Computed values

- hexagonal Ga2S3 (P61), (10-10)-oriented surface, Ga-terminated, with Ga3S6 beneath, from the bulk band edges: DFT-HSE06 ionization potential 6.49 eV
- monoclinic Zn3(AsO4)2 (P21/c), (001)-oriented surface, terminated by half a layer of Zn, with O beneath, from the bulk band edges: DFT-HSE06 ionization potential 8.26 eV
- orthorhombic antiperovskite Ca3SiO (Pnma), (001)-oriented surface, terminated by 2 Ca, with Ca beneath, from the bulk band edges: DFT-r2SCAN (remark: The ionisation energy lies outside the usual range, so it may be wrong) ionization potential 1.72 eV
- monoclinic Ca2ZrSi4O12 (P21/m), (001)-oriented surface, terminated by 2 O, with 2 Zr beneath, from the bulk band edges: DFT-r2SCAN ionization potential 7.64 eV
- monoclinic Sr2Cu(BO3)2 (P21/c), (001)-oriented surface, terminated by 2 O, with SrB beneath, from the bulk band edges: DFT-HSE06 ionization potential 5.80 eV
- trigonal BaSi4O9 (P321), (10-10)-oriented surface, terminated by 2 O, with O beneath, from the bulk band edges: DFT-HSE06 ionization potential 8.70 eV
- triclinic SrRuF6 (P-1), (01-1)-oriented surface, F-terminated, with F, F and SrRu beneath, from the bulk band edges: DFT-r2SCAN ionization potential 6.91 eV
- rhombohedral PbSnTe2 (R3m), (01-18)-oriented surface, Te-terminated, with Sn beneath, from the bulk band edges: r2SCAN+rVV10 ionization potential 4.55 eV
- monoclinic Si2NCl5 (P21/c), (010)-oriented surface, Cl-terminated, with Cl and Cl beneath, from the bulk band edges: r2SCAN+rVV10 ionization potential 7.72 eV
- triclinic Sb8Se3S9 (P-1), (001)-oriented surface, Se-terminated, with S, 2 Sb, 2 S and Se beneath, from the bulk band edges: DFT-HSE06 ionization potential 5.70 eV
- orthorhombic Ba3Al2P4 (Pnma), (101)-oriented surface, terminated by 2 Ba, with Ba beneath, from the bulk band edges: r2SCAN+rVV10 ionization potential 2.92 eV
- trigonal SiC (P3m1), (11-20)-oriented surface, SiC-terminated, with SiC beneath, from the bulk band edges: DFT-r2SCAN ionization potential 6.08 eV [measured: SiC (cubic, F-43m): ionisation energy = 7 eV (photoemission threshold)]
- monoclinic CaGeSiO5 (C2/c), (011)-oriented surface, O-terminated, with 2 O and CaO beneath, from the bulk band edges: DFT-HSE06 ionization potential 8.16 eV
- rhombohedral BaSrSeS (R3m), (10-14)-oriented surface, BaSrSeS-terminated, with BaSrSeS beneath, from the bulk band edges: r2SCAN+rVV10 ionization potential 4.65 eV
- monoclinic CsSnCl3 (P21/c), (011)-oriented surface, Cl-terminated, with Cl and 2 Cs beneath, from the bulk band edges: r2SCAN+rVV10 ionization potential 5.88 eV [measured: CsSnCl3 (Pm-3m): ionisation energy = 6.44 eV (film, UPS aligned with DFT DOS)]
- monoclinic CuTi(PO4)2 (P21/m), (010)-oriented surface, O-terminated, with O and CuTiP2O4 beneath, from the bulk band edges: DFT-HSE06 ionization potential 9.28 eV
- BaCa2Sb2 (P-3m1), (10-10) surface, ending in half a plane of Ba over CaSb, from the bulk band edges: r2SCAN+rVV10 ionization potential 3.19 eV
- hexagonal delafossite AgFeO2, (11-20)-oriented surface, AgFeO2-terminated, with AgFeO2 beneath, from the bulk band edges: DFT-HSE06 ionization potential 5.85 eV
- monoclinic Ba2V2O7 (C2/m), (11-1)-oriented surface, terminated by 2 O, with V beneath, from the bulk band edges: DFT-r2SCAN ionization potential 7.09 eV
- triclinic SrBi2B4O10 (P-1), (001)-oriented surface, O-terminated, with O and BiO beneath, from the bulk band edges: DFT-r2SCAN ionization potential 6.06 eV
- CdI2-type SnSe2, (10-13)-oriented surface, Se-terminated, with Se, Sn and Se beneath, from the bulk band edges: r2SCAN+rVV10 ionization potential 6.52 eV
- rhombohedral CuHPO4 (R-3), (10-11)-oriented surface, Cu-terminated, with HO4 beneath, from the bulk band edges: DFT-HSE06 ionization potential 8.76 eV
- monoclinic SbF5 (C2/c), (110)-oriented surface, F-terminated, with F, F, F and F beneath, from the bulk band edges: DFT-HSE06 ionization potential 12.12 eV
- monoclinic C4H4CdN4O6 (P21/c), (100)-oriented surface, terminated by half a layer of O, with N, O, O, O, H, H, half a layer of O and H beneath, from the bulk band edges: DFT-HSE06 ionization potential 8.64 eV